Computed values

Formula, Symmetry, System, Functional, Remark, Calculated electronic band gap [eV], lab value
Br2 Cs1 I4 Rb1 Sn1, I4̄m2, -, DFT (PBEsol), doubtful: the gap is so narrow that the bands may be crossed or inverted, 0.10, -
(001)-oriented S-MgCuAl₂ surface, -, 3.5-Å-thick slab, r2SCAN meta-GGA, -, 0.00, -
Ge1 N8 Si3 Sn1 Zr1, Pm, -, HSE06@PBE, -, 3.13, -
In2 N1 Sb1, R3m, -, r2SCAN meta-GGA, -, 0.00, -
Cl1 In1 O1, Pmmn, "2D sheet, 2 layers thick", HSE06 hybrid DFT, -, 3.99, -
(112̄0)-oriented C1 Mo1 N1 Ta1 surface, P3m1, 4.4-Å-thick slab, revPBE, -, 0.00, -
(001)-oriented rock-salt KF surface, -, 10.6-Å-thick slab, SCAN, -, 6.05, bulk KF (Fm-3m): band gap 10.8 eV
Li2 Na1 Pb1, Fm3̄m, -, r2SCAN meta-GGA, -, 0.00, -
ordered Sn₀.₂₅Ge₀.₇₅Se, P2₁/m, "2D sheet, layer count 1", DFT-LDA, -, 1.00, -
(010)-oriented Ba1 O3 Se1 surface, P2₁/m, 5.6-Å-thick slab, HSE06@PBE, -, 5.82, -
ordered Mg₀.₅Hg₀.₅I₂, P2₁/m, -, PBEsol+D3(BJ), -, 1.59, -
Ba1 Mg2 N2, -, "slab model of the (110) surface, ~11 Å thick, indexed on the ordered crystal's axes, outermost Ba replaced by Ca", r2SCAN meta-GGA, doubtful: the gap is so narrow that the bands may be crossed or inverted, 0.14, -
(110)-oriented zinc-blende Si₀.₅Ge₀.₅ surface, F4̄3m, 5.9 Å thick hydrogen-passivated film, DFT (PBE), -, 1.53, "Si0.5Ge0.5 (alloy, amorphous): optical gap 1.43 eV (film, hydrogenated a-Si,Ge:H, about 50 at.% Ge, magnetron sputtered, Tauc plot)"
ordered In₀.₅Ga₀.₅S, P6₃mc, "2D sheet, 2 layers thick", DFT-LDA, -, 1.27, -
ordered Hf₀.₇₅Ti₀.₂₅O₂, Immm, -, HSE06 hybrid DFT, -, 4.25, -
beta-Si3N4, P63/m, "(0001) surface, 7.3 Å film", HSE06@PBE, -, 3.21, bulk Si3N4 (amorphous): band gap 5.0 eV (stoichiometric)
Sn2BiSb3Te8, Pm, "sheet, 1 layer", DFT-LDA, -, 0.64, -
(112̄0)-oriented I1 Li1 Ni1 O6 surface, P312, 9.9-Å-thick slab, DFT (PBE), doubtful: the gap is so narrow that the bands may be crossed or inverted, 0.02, -
luzonite-type In₀.₂₅Ga₀.₇₅N, -, -, DFT (PBEsol), -, 0.79, "In0.25Ga0.75N (alloy, P63mc): band gap 2.55 eV (film, 105 nm, 295 K, optical transmission)"
(110)-oriented NaCl-type LuN surface, -, 10.1-Å-thick slab, HSE06+D3(BJ), -, 1.56, "bulk LuN (rock-salt, Fm-3m): band gap 1.6 eV"
hcp Tc, P63/mmc, "(0001) surface, 13.2 Å film", DFT (PBEsol), -, 0.00, "bulk Tc (P63/mmc): band gap 0 eV (a metal, no gap)"
TaTiSi2, -, "(010) film, about 10 Å thick (on the ordered crystal's own axes), with Nb for the outermost Ta", r2SCAN meta-GGA, -, 0.00, -
ordered Al₀.₂₅Ga₀.₇₅Sb, P4̄3m, -, DFT (PBE), doubtful: the gap is so narrow that the bands may be crossed or inverted, 0.05, -
Hf1 O4 Sn1, Pmmm, -, B3LYP, -, 4.08, -
(110)-oriented Al1 Cr1 Mo1 surface, I4mm, 8.7-Å-thick slab, DFT (PBEsol), doubtful, 0.00, -
I1 K1, -, "slab model of the (001) surface, roughly 10 Å in thickness, outermost K sites occupied by Rb", HSE06 hybrid DFT, -, 4.95, -
(101̄0)-oriented Lu1 Y1 surface, R3̄m, 5.0-Å-thick slab, DFT (PBE), -, 0.00, -
tetragonal CaTiO₃ perovskite, -, -, DFT (PBE), -, 2.31, CaTiO3 (perovskite): band gap 3.5 eV (approximate value)
ordered Ge₀.₅Si₀.₅O₂, Pmn2₁, -, DFT-LDA, -, 2.63, -
BeCo, Pm-3m, "(110) surface, 3.6 Å film", DFT (PBEsol), -, 0.00, -
ordered Sc₀.₅In₀.₅N, -, "slab model of the (110) surface, parent-cubic {100} orientation, with a thickness of about 9 Å", HSEsol, -, 0.85, -
(010)-oriented Mo2 Ta1 W1 surface, Cmm2, 4.6-Å-thick slab, r2SCAN meta-GGA, -, 0.00, -